Simulation summary

Formula; Symmetry; System; Theory; Remark; Result; measured
Zn2STe; P-4m2; -2.25% biaxial strain in the (110) plane, other dimensions held; PBE0@PBE; -; theoretical lowest direct bandgap 2.535 eV; -
HfSSe; P2/m, no. 10; (100) plane strained biaxially by +2.25%; PBE+D3(BJ); -; "E_strain 9.695 meV/atom; average in-plane stress (tensile positive) 3.187 GPa"; -
Mg-Au compound MgAu₂; Fd3̄m, no. 227; -; SevenNet-0 (machine-learned potential); -; formation enthalpy -0.34 eV atom⁻¹; -
tin bismuth telluride (SnBi₂Te₄); -; sheet; PET-MAD-S 1.6 (machine-learned potential); -; minimum optical phonon frequency ω_min at the Γ point (imaginary modes negative) 25.67 cm-1; -
Zr₃Hf₃N₄O₆; Cm, no. 8; strained +0.75% in shear between [001] and [100]; GGA-PBE; doubtful; reciprocal of the direction-averaged inverse hole effective mass 1.477 mₑ; -
ordered RbCl₀.₅Br₀.₅; P4mm, no. 99; -; HSEsol; -; theoretical lowest direct bandgap 5.233 eV; -
SrPbTi2O6; P4/mmm; +1.5% biaxial strain in the (001) plane; r²SCAN; -; V/N 12.3 A^3/atom; -
Pb3CdSSe3; R3m; +1% biaxial strain in the (0001) plane; PET-OMAD-S (machine-learned potential); -; "E_strain 1.089 meV/atom; average in-plane stress (tensile positive) 0.657 GPa"; -
ordered Sn₀.₅Ge₀.₅; P6₃mc, no. 186; -; GGA-PBEsol; -; V/N 28.5 A^3/atom; -
lead sulfide (PbS); Fm3̄m, no. 225; in the PbSe lattice; B3PW91; -; theoretical band gap 1.67 eV; unstrained PbS (Fm-3m): band gap = 0.41 eV (direct)
lead zirconium tin oxide (Pb₂ZrSnO₆); Pmm2, no. 25; (001) plane strained biaxially by +0.5%; GGA-PBE; -; "a-axis length 4.169 Å; b 8.289 Å; c-axis lattice parameter 4.219 Å; mass density 8.204 g/cm3; avg. NN distance r_NN 2.145 Å; d_min(Zr–first shell) 1.978 Å"; -
half-Heusler PdMnSb; -; -; SevenNet-l3i5 (machine-learned potential); -; minimum optical phonon frequency ω_min at the Γ point (imaginary modes negative) 126.0 cm-1; -
Sr2SiCO6; R32; +2% biaxial strain in the (0001) plane; HSE06@PBE; -; theoretical band gap 5.04 eV; -
CuInS2; R3m; -; MS2; doubtful: it includes the strain energy of another functional's geometry; formation enthalpy -0.43 eV atom⁻¹; CuInS2 (I-42d): formation enthalpy = -222 kJ/mol (give or take 0.034, from 902 to 1,110 K, by Knudsen-cell mass spectrometry)
ScH₂F; P4/mmm, no. 123; -; GGA-PBE; -; V/N 15.4 A^3/atom; -
Co-Fe-Ni compound Co₇FeNi₈; Fmmm, no. 69; -; MEAM (force field); -; "VRH shear modulus G 93.02 GPa; modulus of elasticity (Hill average) 242.4 GPa; ν (Hill average) 0.303; longitudinal wave speed c_L in a polycrystal 6.120 km/s; aggregate shear-wave velocity V_S 3.254 km/s; Θ_D (elastic) 485.6 K"; -
lithium tantalum niobium oxide (Li₂TaNbO₆); R3̄, no. 148; -; GGA-PBE; -; theoretical band gap 2.84 eV; -
tantalum molybdenum carbide (TaMoC₂); P4/mmm, no. 123; uniaxial strain ∥ [110]: -1%; PET-MAD-S 1.6 (machine-learned potential); -; V/N 10.7 A^3/atom; -
NaBiS2; I41/amd; +2% biaxial strain in the (001) plane; r²SCAN; -; V/N 24.0 A^3/atom; -
hafnium zirconium titanium oxide (HfZrTi₂O₈); C222, no. 21; -; revPBE; doubtful: it includes the strain energy of another functional's geometry; formation enthalpy -3.15 eV atom⁻¹; -
niobium tungsten sulfide (NbW₃S₈); Pmm2, no. 25; -; PBE+D3(BJ); -; density of electronic states g(E) within roughly 0.4 eV on either side of the Fermi level 0.228 states/eV per atom; -
CdPbSeTe; R3m, no. 160; uniaxial strain ∥ [0001]: +1.6%; PET-OMat-S (machine-learned potential); -; minimum optical phonon frequency ω_min at the Γ point (imaginary modes negative) 43.23 cm-1; -
titanium vanadium oxide (TiVO₄); I4̄m2, no. 119; -; PET-OMat-S (machine-learned potential); -; V/N 11.6 A^3/atom; -
ordered Sn₀.₅Si₀.₅O₂; C2, no. 5; uniaxial strain ∥ [001]: -1%; GGA-PBE; -; V/N 18.6 A^3/atom; -